Computed values

crystal  space group  case  experiment  theory  remark  result
orthorhombic dimagnesium silicate  Cmc2_1  point defect Au_Si, 1 of 10 replaced  -  HSE06  -  lattice parameter a 2.797 Å; lattice parameter b 9.441 Å; unit cell dimension c 9.394 Å; mean distance between the dopant and its 6 nearest neighbours 2.058 Å; atomic volume change ΔΩ/Ω0 2.503 %
cubic RhMoTaTi  F-43m  point defect Mn_Mo, 1 of 8 replaced  -  PBEsol  -  lattice parameter a 6.240 Å; mean distance between the dopant and its 8 nearest neighbours 2.675 Å; atomic volume change ΔΩ/Ω0 -0.820 %
tetragonal Pt12TaSc3  P4/mmm  -  -  r2SCAN  -  lattice parameter a 3.974 Å; unit cell dimension c 15.92 Å
orthorhombic PbKF2Br  Cmcm  -  -  HSE06  -  lattice parameter a 6.056 Å; lattice parameter b 13.29 Å; unit cell dimension c 5.813 Å; crystallographic density Dx 5.170 g cm⁻³; average nearest-neighbor distance 2.632 Å; shortest interatomic distance d_min 2.359 Å
orthorhombic Ga3In3As4Sb2  Pmm2  point defect Sn_Sb (next to 4 In), 1 of 4 replaced  -  r2SCAN  -  lattice parameter a 4.223 Å; lattice parameter b 4.224 Å; unit cell dimension c 18.54 Å; mean distance between the dopant and its 4 nearest neighbours 2.777 Å; atomic volume change ΔΩ/Ω0 -0.220 %
orthorhombic copper(II) metasilicate  Pmma  point defect C_O (2-fold site), 1 of 24 replaced  -  r2SCAN+D3(BJ)  not the ground state  lattice parameter a 8.356 Å; lattice parameter b 2.852 Å; unit cell dimension c 4.630 Å; mean distance between the dopant and its 2 nearest neighbours 1.838 Å; atomic volume change ΔΩ/Ω0 -1.842 %
ε-FeSi-type nickel monosilicide  -  point defect Mn_Si, 1 of 16 replaced  -  r2SCAN  -  lattice parameter a 4.470 Å; mean distance between the dopant and its 7 nearest neighbours 2.527 Å; atomic volume change ΔΩ/Ω0 0.301 %
Sr2AlO3H  I4mm  -  -  r2SCAN  -  lattice parameter a 3.755 Å; unit cell dimension c 12.84 Å
ZrCuGa  F-43m  -  -  r2SCAN  -  lattice parameter a 5.956 Å; crystallographic density Dx 7.057 g cm⁻³; average nearest-neighbor distance 2.579 Å; shortest interatomic distance d_min 2.579 Å
tetragonal Al2InZn2  I4/mmm  -  -  r2SCAN  -  lattice parameter a 3.982 Å; unit cell dimension c 11.55 Å; crystallographic density Dx 5.432 g cm⁻³; average nearest-neighbor distance 2.623 Å; shortest interatomic distance d_min 2.421 Å
InGa2Al3P6  C2  -  -  HSE06  -  lattice parameter a 12.36 Å; lattice parameter b 5.545 Å; unit cell dimension c 7.834 Å; crystallographic density Dx 3.393 g cm⁻³; average nearest-neighbor distance 2.380 Å; ∠(a, c) of the conventional cell 108.2 °
trigonal Cu3AgTi2  P3m1  point defect Pd_Ag, 1 of 9 replaced  -  r2SCAN  -  lattice parameter a 2.728 Å; unit cell dimension c 13.28 Å; mean distance between the dopant and its 12 nearest neighbours 2.757 Å; atomic volume change ΔΩ/Ω0 -0.169 %
orthorhombic CuLaO3  Imma  point defect Pd_Cu, 1 of 8 replaced  -  r2SCAN  -  lattice parameter a 5.440 Å; lattice parameter b 7.713 Å; unit cell dimension c 5.551 Å; mean distance between the dopant and its 6 nearest neighbours 1.998 Å; atomic volume change ΔΩ/Ω0 1.706 %
stannite ZnCu2GeTe4  -  point defect Sn_Ge, 1 of 4 replaced  -  r2SCAN  -  lattice parameter a 6.056 Å; unit cell dimension c 12.04 Å; mean distance between the dopant and its 4 nearest neighbours 2.787 Å; atomic volume change ΔΩ/Ω0 1.359 %
Pb2CaBr6  -  isolated sheet  -  HSE06  -  lattice parameter a 4.403 Å; lattice parameter b 23.05 Å; thickness d from the bottommost to the topmost atom 3.290 Å
HfTa2TiO8  Cm  P substituting for O (site 4 of 8), 1 in 24  -  r2SCAN  -  lattice parameter a 10.89 Å; lattice parameter b 3.896 Å; unit cell dimension c 8.048 Å; mean distance between the dopant and its 3 nearest neighbours 2.358 Å; atomic volume change ΔΩ/Ω0 3.825 %
MoCuAl4  I4/mmm  Ge substituting for Al, 1 in 16  -  r2SCAN  -  lattice parameter a 6.169 Å; unit cell dimension c 5.507 Å; mean distance between the dopant and its 10 nearest neighbours 2.825 Å; atomic volume change ΔΩ/Ω0 -0.256 %
orthorhombic Al12Cu3Ag  Fmmm  -  -  r2SCAN  -  lattice parameter a 5.585 Å; lattice parameter b 5.590 Å; unit cell dimension c 30.78 Å
IrMoTaTi  -  thin (110)-oriented layer, ~9 Å thick  -  PBEsol  -  lattice parameter a 4.432 Å; lattice parameter b 6.268 Å; average nearest-neighbor distance 2.637 Å; thickness d from the bottommost to the topmost atom 6.605 Å
tetragonal Co2IrTi3  P4/mmm  point defect Pd_Co, 1 of 8 replaced  -  PBEsol  doubtful  lattice parameter a 2.924 Å; unit cell dimension c 9.517 Å; mean distance between the dopant and its 8 nearest neighbours 2.637 Å; atomic volume change ΔΩ/Ω0 1.561 %
monoclinic Zn5Cd2MgO8  Pm  -  -  r2SCAN  -  lattice parameter a 5.717 Å; lattice parameter b 3.307 Å; unit cell dimension c 10.85 Å
orthorhombic Hg4CdSe2Te3  F222  -  -  r2SCAN  -  lattice parameter a 6.431 Å; lattice parameter b 6.434 Å; unit cell dimension c 31.91 Å
tetragonal Cd4Pt2Ba  P4_2/mnm  -  a = 8.372, c = 4.462 Å (293 K, diffraction)  r2SCAN  -  lattice parameter a 8.451 Å; unit cell dimension c 4.451 Å
rhombohedral CuCo3S8  R-3  point defect Ir_Co, 1 of 6 replaced  -  PBEsol  -  lattice parameter a 7.790 Å; unit cell dimension c 9.535 Å; mean distance between the dopant and its 6 nearest neighbours 2.346 Å; atomic volume change ΔΩ/Ω0 2.533 %
monoclinic antimony sulphoiodide  C2/m  point defect Br_I, 1 of 12 replaced  -  r2SCAN+D3(BJ)  -  lattice parameter a 12.62 Å; lattice parameter b 4.064 Å; unit cell dimension c 8.904 Å; mean distance between the dopant and its 2 nearest neighbours 2.940 Å; atomic volume change ΔΩ/Ω0 -0.802 %
monoclinic NbTiSi4  C2/m  -  -  r2SCAN  -  lattice parameter a 13.79 Å; lattice parameter b 3.531 Å; unit cell dimension c 7.180 Å
rhombohedral SnAuMg4  R-3m  point defect Zn_Mg (10-fold site), 1 of 16 replaced  -  r2SCAN  -  lattice parameter a 4.638 Å; unit cell dimension c 22.71 Å; mean distance between the dopant and its 10 nearest neighbours 3.024 Å; atomic volume change ΔΩ/Ω0 -1.150 %
tetragonal SnGa4Sb2Te  I-42m  point defect As_Te, 1 of 4 replaced  -  r2SCAN  -  lattice parameter a 6.112 Å; unit cell dimension c 12.34 Å; mean distance between the dopant and its 4 nearest neighbours 2.504 Å; atomic volume change ΔΩ/Ω0 -1.994 %
tetragonal InPt6Cr  P4/mmm  point defect Sn_In, 1 of 4 replaced  -  r2SCAN  -  lattice parameter a 3.957 Å; unit cell dimension c 7.928 Å; mean distance between the dopant and its 12 nearest neighbours 2.835 Å; atomic volume change ΔΩ/Ω0 0.136 %
WSnS2Te2  Cm  As substituting for Te (9-fold site), 1 in 12  -  r2SCAN+rVV10  doubtful: the cells may differ in a second way, such as a distortion that only some of them made, so their differences needn't come from the stated change  lattice parameter a 13.33 Å; lattice parameter b 3.413 Å; unit cell dimension c 6.810 Å; atomic volume change ΔΩ/Ω0 -0.058 %
cubic IrNbBa2O6  Fm-3m  point defect La_Ba, 1 of 6 replaced  -  r2SCAN  -  lattice parameter a 8.133 Å; mean distance between the dopant and its 12 nearest neighbours 2.818 Å; atomic volume change ΔΩ/Ω0 0.332 %
phi-In2Ag  I4/mcm  point defect Hf_In, 1 of 16 replaced  -  r2SCAN  -  lattice parameter a 6.857 Å; unit cell dimension c 5.646 Å; mean distance between the dopant and its 15 nearest neighbours 3.311 Å; atomic volume change ΔΩ/Ω0 -1.677 %